## Fr₃HBr₂ (P3̄m1)
HSE06 results
theoretical band gap: 3.46 eV

## TaCo (Pm3̄m), under biaxial strain of -1% in the (001) plane
r2SCAN+SOC results
remark: not the ground state
magnetic moment: 0.91 μB per atom

## NbMoAuAl5 (Pmm2)
BEEF-vdW results
density of states within about 0.2 eV of the Fermi level: 0.357 states/eV per atom

## LiAlO₂ (P6₃/mmc), at 8 GPa
MS-B86bl results
hole mass (harmonic mean over directions): 1.241 m_e

## LaPdPtGe₂ (F222), F222-type ordering
PBEsol results
density of states within about 0.4 eV of the Fermi level: 0.617 states/eV per atom

## PbGa₂Se₂Te₂ (Cccm)
WC results
volume: 28.5 Å³ per atom

## BaAg₂As₂ (I4/mmm), at 4 GPa
TM results
density of states within about 0.2 eV of the Fermi level: 0.394 states/eV per atom

## orthorhombic ZnGeN₂ (Pna2₁), -1% uniaxial strain parallel to [001]
PBEsol results
hole mass (harmonic mean over directions): 0.567 m_e
energy relative to the unstrained cell: 1.231 meV/atom
uniaxial stress, positive in tension: -3.326 GPa

## SrMnBi₂ (I4̄m2), at 6 GPa
r2SCANh results
largest spin moment on one atom: 4.335 μB
lab value: SrMnBi2 (I4/mmm) at ambient pressure: ordered moment = 3.75 μB (single crystal, for Mn, 10 K, single-crystal neutron diffraction)

## Zn₄Hg₃Se₃Te₄ (R3m), under biaxial strain of -2% in the (0001) plane
r2SCAN results
lattice constant a: 4.231 Å
lattice constant c: 76.20 Å
density: 6.790 g/cm³
mean distance to the nearest neighbour: 2.598 Å
shortest distance from Se to its first shell of neighbours: 2.457 Å
longest distance from Se to its first shell of neighbours: 2.636 Å

## Mg₂IrO₄ (P2/m)
PBEsol results
theoretical band gap: 0.00 eV

## D019 WCo₃, under biaxial strain of -1.2% in the (0001) plane
PBEsol results
strain normal to the (0001) plane: 0.706 %